Simulation summary

When NaCl-type indium monotelluride(1 1 0) (d_slab = 4.4 Å) is calculated with MACE-MPA-0 (machine-learned potential), the surface energy σ is 0.17 J/m².
We ran PBE+D3(BJ) on neutral S on the Te site (3-fold site) in ordered Bi2S1.5Te1.5 (space group P-1, No. 2) (relative to the pure elements, supercell of 30 atoms) and found that its formation energy is -0.26 eV.
When a neutral Au monovacancy in C15 Au2Na (24-atom supercell) is calculated with GGA-PBEsol, the electronic density of states near the Fermi level (within about 0.4 eV) is 0.260 states/eV per atom.
We ran r²SCAN on TiCrAlC(10-10) (space group P-3m1, No. 164) (d_slab = 10.3 Å) (remark: doubtful) and found that its electron work function is 3.69 eV.
When the (11-20) surface of Ga3AsSb2 (space group P3m1) (6.3 Å film) is calculated with GGA-PBE (remark: doubtful: the gap is so narrow that the bands may be crossed or inverted), the calculated E_gap is 0.08 eV.
When GaAl5P2As4 (space group Cm) is calculated with GGA-PBE, the hole eff. mass (directional harmonic avg.) is 0.238 m₀, the G_VRH is 42.39 GPa, the aggregate Young's modulus Y (VRH) is 106.2 GPa, the polycrystalline Poisson's ratio ν (Hill average) is 0.252 and the HV (empirical estimate) is 6.402 GPa.
When beta-silicon nitride(0001) (d_slab = 4.4 Å) is calculated with PBEsol+D3, the CBM depth below vacuum is 4.73 eV. Experiment gives Si3N4 (amorphous) an electron affinity of 2.1 eV.
We ran vdW-DF2 on a neutral Sr vacancy in cubic perovskite SrCrO3 (space group Pm-3m) (40-atom cell) (remark: doubtful) and found that its electronic density of states near the Fermi level (within about 0.4 eV) is 0.574 states/eV per atom and its spin polarization ratio near the Fermi energy is 0.54 %.
When Li4SrN2(1 1 0) (space group I4_1/amd, No. 141) (d_slab = 5.4 Å) is calculated with vdW-DF-cx, the CBM depth below vacuum is 2.34 eV.
We ran GGA-PBEsol on a neutral O monovacancy (site 1 of 4) in ordered Hf0.5Zr0.5O2 (space group Pc, No. 7) (relative to the pure elements, supercell of 24 atoms) (remark: doubtful: it includes the strain energy of another functional's geometry) and found that its formation energy is 6.46 eV.
When the (11-20) surface of Al2CS (space group R-3m) (6.4 Å film) is calculated with GGA-PBE, the calculated E_gap is 0.47 eV.
We ran r2SCAN+D3(BJ) on Pb on the Al site in ScAlSe3 (space group P3m1, No. 156) (sublattice concentration 1/7) and found that its substitution energy is 2.24 eV.
When neutral Cu on the Au site in AuCu2 (space group P-3m1, No. 164) (27-atom supercell) is calculated with GGA-PBE, the mean outward displacement of first-shell atoms from the defect site is -0.047 Å and the maximum host-atom displacement is 0.053 Å.
When B1 zirconium carbide is calculated with RPBE, the electronic density of states near the Fermi level (within about 0.4 eV) is 0.162 states/eV per atom.
When ordered ZnSe0.5Te0.5 (space group P3m1, No. 156) is calculated with GGA-PBE, the hole eff. mass (directional harmonic avg.) is 0.195 m₀, the G_VRH is 23.44 GPa, the aggregate Young's modulus Y (VRH) is 60.52 GPa, the elastic tensor component C11 is 81.31 GPa and the elastic tensor component C12 is 35.16 GPa.
We ran GGA-PBEsol on Bi2Te3-type indium(III) telluride(11-20) (d_slab = 8.6 Å) and found that its electronic density of states near the Fermi level (within about 0.2 eV) is 0.198 states/eV per atom.
We ran HSE on the (010) surface of In2GaAlP4 (space group Cm) (10.0 Å film) and found that its calculated minimum direct band gap is 2.150 eV.
We ran GGA-PBEsol on wurtzite magnesium sulfide(10-10) (d_slab = 13.9 Å) and found that its surface energy σ is 0.60 J/m².
We ran GGA-PBEsol on GaAlNAs(11-20) (space group P3m1, No. 156) (d_slab = 5.3 Å) and found that its IP is 5.11 eV.
When IrCoNiSi6(11-20) (space group P3m1, No. 156) (d_slab = 5.8 Å) is calculated with PET-OMat-S (machine-learned potential), the surface energy σ is 1.39 J/m².
We ran PET-OMAD-S (machine-learned potential) on TiAgAl2(1 1 0) (space group P4/mmm, No. 123) (d_slab = 8.1 Å) and found that its surface energy σ is 1.52 J/m².
We ran LDA on a 2D sheet of SnSSe (space group Cm, No. 8) (layer count 1) and found that its calculated minimum direct band gap is 0.850 eV.
When Zr2PdZn(1 1 0) (space group P4/mmm, No. 123) (d_slab = 7.1 Å) is calculated with GGA-PBEsol, the electronic density of states near the Fermi level (within about 0.2 eV) is 1.271 states/eV per atom.
When a film, in (001) orientation, of CuZr2 (ca. 11 Å thick, outermost zirconium exchanged for hafnium) is calculated with GGA-PBEsol, the electronic density of states near the Fermi level (within about 0.2 eV) is 1.337 states/eV per atom, the spin polarization ratio near the Fermi energy is -1.02 % and the highest spin moment of any atom is 0.378 Bohr magnetons.
We ran LDA on gray tin (tin) and found that its electronic density of states near the Fermi level (within about 0.4 eV) is 0.052 states/eV per atom, its G_VRH is 27.54 GPa, its aggregate Young's modulus Y (VRH) is 68.80 GPa, its elastic tensor component C11 is 72.18 GPa, its elastic tensor component C12 is 32.41 GPa and its elastic tensor component C44 is 34.26 GPa. In experiments on it, the C11 is 69 GPa (cubic, single crystal), the C12 is 29 GPa (diamond) and the C44 is 36.2 GPa (inelastic neutron scattering). In experiments on Sn (I41/amd), the shear modulus is 17.2 GPa and the Young's modulus is 49.9 GPa (cast).
We ran GGA-PBE on the (110) surface of Fe3Si (space group Fm-3m) (5.9 Å film) and found that its net magnetization is 1.55 μ_B/atom.
We ran LDA on a 2D sheet of Sb2SeTe2 (space group R3m, No. 160) (layer count 1) (remark: doubtful) and found that its IP is 5.65 eV.
When Ti2Ga (space group P63/mmc) is calculated with GGA-PBEsol, the unit-cell parameter a is 4.479 Å, the lattice constant c is 5.395 Å, the ρ_calc is 5.863 g/cc, the average distance from each atom to its closest neighbor is 2.623 Å and the shortest interatomic distance is 2.586 Å. When Ti2Ga (P63/mmc) is measured, a = 4.514 Å (B8_2 (Ni2In type)).
When neutral S on the W site in a sheet of WSSe (36-atom supercell) is calculated with HSE06@PBE (remark: doubtful), the CBM depth below vacuum is 4.81 eV.
When a neutral P monovacancy (site 2 of 2) in Ti2P (space group P-62m, No. 189) (P-rich limit, 27-atom supercell) is calculated with LDA (remark: doubtful: it includes the strain energy of another functional's geometry), the formation energy is 4.61 eV.
When Ta on the Sc site (site 2 of 2) in Sc6CdIn (space group P-6m2, No. 187) (sublattice concentration 1/18) is calculated with GGA-PBE (remark: doubtful: the average over energy may be far from the value at the Fermi level itself, and can even change the other way), the electronic density of states near the Fermi level (within about 0.4 eV) is 1.298 states/eV per atom.
We ran rev-vdW-DF2 on a 2D sheet of CrGaS2Br2 (space group Pmm2, No. 25) (layer count 1) and found that its IP is 6.05 eV.